Computed values

V_N^{×} (next to 4 Al and 2 Sc) in ordered Sc0.5Al0.5N (C2/m, No. 12) (pure-element reservoirs, 32-atom supercell) was studied in LDA (remark: doubtful: it includes the strain energy of another functional's geometry), where its E_f equals 4.51 eV. V_Se^{×} in MgHgSeTe (P3m1, No. 156) (36-atom simulation cell) was studied in PBEsol, where its mean outward relaxation of the nearest neighbours around the defect equals -0.096 Å and its maximum host-atom displacement equals 1.767 Å. Within r²SCAN, N_C in Si2GeC (P63mc, No. 186) (1 in every 8 substituted) is found to have a substitutional energy of 0.22 eV. Within LDA, ordered In0.5Ga0.5N(11-20) surface (P3m1, No. 156) (8.3 Å thick film) is found to have a surface formation energy of 1.58 J/m^2. Within vdW-DF-cx, NiSi(010) surface (Pmmn, No. 59) (11.4 Å thick film) (remark: doubtful: it includes the strain energy of another functional's geometry) is found to have a surface formation energy of 2.13 J/m^2. rock-salt ScN (Fm-3m, No. 225) was studied in CHGNet 0.3.0 (machine-learned potential), where its volume equals 11.6 Å³/atom. Experimentally, it has a volume of 10.94 Å³/atom (diffraction). Within PET-OMAD-S (machine-learned potential), SnGe2Se2Te(11-20) surface (P3m1, No. 156) (8.3 Å thick film) is found to have a surface formation energy of 0.28 J/m^2. A neutral Ti vacancy (site 2 of 2) in ZrTiN2 (Cmmm) (32-atom cell) was studied in LDA, where its mean density of states in a window of roughly ±0.4 eV centred on E_F equals 0.357 states/eV per atom. Within r²SCAN, Ni substituting for Ru in RuIr (R-3m) (1 in 16) is found to have a substitutional energy of 0.27 eV. Within PBEsol, Sb2POCl (P4/nmm) is found to have a volume of 20.5 Å³/atom. In_Ag^{×} (site 1 of 4) in Ag6InSn (Pmm2, No. 25) (32-atom simulation cell) was studied in r2SCAN+D3(BJ)-ATM, where its mean density of states in a window of roughly ±0.4 eV centred on E_F equals 0.307 states/eV per atom. V_O^{×} (site 4 of 4) in BaSrTi2O6 (P4mm, No. 99) (30-atom simulation cell) was studied in PBEsol, where its mean outward relaxation of the nearest neighbours around the defect equals 0.100 Å and its maximum host-atom displacement equals 0.175 Å. Within r2SCAN+rVV10, LiCoF4 (P21/c, No. 14) (remark: not the ground state) is found to have a maximum site-projected spin moment of 3.062 μB. In experiments on it, the ordered moment is 3.62 μB (for Co, at 2 K, by neutron diffraction, on a powder). A 2D slab of C (R-3m, No. 166) (1 ML) was studied in r²SCAN (remark: doubtful), where its work function Φ equals 4.30 eV. Experimentally, C (P63/mmc) has a work function of 4.8 eV (film, 7 layers, Kelvin probe force microscopy in ultra-high vacuum). Within BLYP, MgRuN2(11-20) surface (R3m, No. 160) (9.8 Å thick film) is found to have an E_vac − E_CBM of 3.53 eV. Within PBE, Zn_Au (site 2 of 3) in Au5CuSn6 (R-3, No. 148) (Zn doping level: 20%) is found to have a mean density of states in a window of roughly ±0.4 eV centred on E_F of 0.385 states/eV per atom. Within PBEsol, a 2D slab of α-GeSe (Pnma, No. 62) (1 ML) is found to have an ionization energy of 4.56 eV. In the lab, GeSe (orthorhombic (GeS-type, Pnma)) shows an ionisation energy of 5.47 eV (photoemission). Within r²SCAN, Si_Al (next to 6 Al, 3 Cu and 3 Rh) in RhCu2Al2 (R3m, No. 160) (Si doping level: 25%) is found to have a mean density of states in a window of roughly ±0.4 eV centred on E_F of 0.430 states/eV per atom. Within PBE, a neutral S vacancy (site 2 of 6) in Mg2CdZn3S6 (P3m1) (36-atom cell) is found to have a mean outward relaxation of the nearest neighbours around the defect of -0.308 Å and a maximum host-atom displacement of 0.544 Å. Within MACE-MPA-0+D3(BJ) (machine-learned potential), tetragonal ZrO2(100) surface (5.4 Å thick film) is found to have a surface formation energy of 1.85 J/m^2. As measured, ZrO2 (tetragonal, P42/nmc) has a mean surface energy of 0.9 J/m² (nanostructure, surface enthalpy, nanocrystalline samples, area from XRD crystallite size, oxide melt solution calorimetry). Within WC, In substituting for Pd in SrPd2As2 (P4/mmm) (25% In) is found to have a mean density of states in a window of roughly ±0.4 eV centred on E_F of 0.378 states/eV per atom. Within r²SCAN, GaNbO4(010) surface (Cmmm, No. 65) (13.4 Å thick film) is found to have a surface formation energy of 0.38 J/m^2. The (001) surface of NiCu (P4/nmm) (21.1 Å film) was studied in PBEsol, where its work function Φ equals 4.75 eV. A 2D slab of HfTe2 (P-3m1, No. 164) (3 layers thick) was studied in LDA, where its mean density of states in a window of roughly ±0.2 eV centred on E_F equals 0.290 states/eV per atom.